DFT results

At the DFT (PBEsol) level, Ti on the Co site in Co2B in No. 140 (1 in 16) shows a lattice parameter along the a axis of 4.945 Å, a lattice parameter c of 4.202 Å, a mean dopant-site bond length (CN = 15) of 2.482 Å and a lattice volume change on a per-atom basis of 2.131 %.
At the r2SCAN meta-GGA level, kotulskite (PdTe) shows a lattice parameter along the a axis of 4.184 Å, a lattice parameter c of 5.741 Å, a theoretical density of 8.930 g/cm^3, an avg. NN distance rNN of 2.810 Å and a shortest nearest-neighbor distance of 2.810 Å. Experimentally, it has a = 4.135, c = 5.674 Å (NiAs type) and a density of 9.18 g/cm³ (kotulskite, nickeline type).
At the r2SCAN meta-GGA level, Ba3CaRu2O8Cl in No. 12 (close pair) shows a lattice parameter along the a axis of 10.36 Å, a unit cell dimension b of 5.937 Å, a lattice parameter c of 14.75 Å and a minimum distance between the two chlorine atoms of 3.001 Å.
At the r2SCAN meta-GGA level, Cl substituting for O (4-fold site) in T′-La2CuO4 in I4/mmm (1 in 20) shows a lattice parameter along the a axis of 4.042 Å, a lattice parameter c of 12.65 Å, a mean dopant-site bond length (CN = 4) of 2.690 Å and a lattice volume change on a per-atom basis of 2.789 %.
According to r2SCAN meta-GGA, N on the C site in Ti2RhC in No. 166 (1 in 7) has a lattice parameter along the a axis of 2.983 Å, a lattice parameter c of 19.64 Å, a mean dopant-site bond length (CN = 6) of 2.097 Å and a lattice volume change on a per-atom basis of -0.487 %.
According to DFT (PBEsol), I on the Se site (next to 3 Cr and 1 Ni) in InCr4NiSe8 in No. 119 (1 in 16) (remark: doubtful) has a lattice parameter along the a axis of 7.417 Å, a lattice parameter c of 10.49 Å, a mean dopant-site bond length (CN = 4) of 2.673 Å and a lattice volume change on a per-atom basis of 2.076 %.
At the r2SCAN meta-GGA level, Cd3Hg2Te5 in No. 8 shows a lattice parameter along the a axis of 8.039 Å, a unit cell dimension b of 23.19 Å and a lattice parameter c of 4.643 Å.
According to DFT (PBEsol), TiTa2Mn3 in No. 123 has a lattice parameter along the a axis of 3.002 Å, a lattice parameter c of 8.980 Å, a theoretical density of 11.79 g/cm^3, an avg. NN distance rNN of 2.592 Å and a Ta–neighbour distance averaged over the 8 closest atoms of 2.603 Å.
At the r2SCAN meta-GGA level, YMnC2 in No. 194 shows a lattice parameter along the a axis of 3.485 Å and a lattice parameter c of 9.381 Å.
According to r2SCAN meta-GGA, ScV2B6 in No. 191 has a lattice parameter along the a axis of 5.239 Å and a lattice parameter c of 3.181 Å.
At the HSE06 hybrid DFT level, Pb2VO2F5 in No. 2 shows a lattice parameter along the a axis of 5.857 Å, a unit cell dimension b of 7.362 Å and a lattice parameter c of 8.259 Å. Measurements on it find a = 5.668, b = 7.349, c = 8.315 Å (single crystal, 100 K, single-crystal X-ray diffraction, on the paper's own axes).
At the r2SCAN meta-GGA level, Ga on the Si site in Co3Si in No. 194 (1 in 6) shows a lattice parameter along the a axis of 4.923 Å, a lattice parameter c of 4.074 Å, a mean dopant-site bond length (CN = 12) of 2.498 Å and a lattice volume change on a per-atom basis of 5.555 %.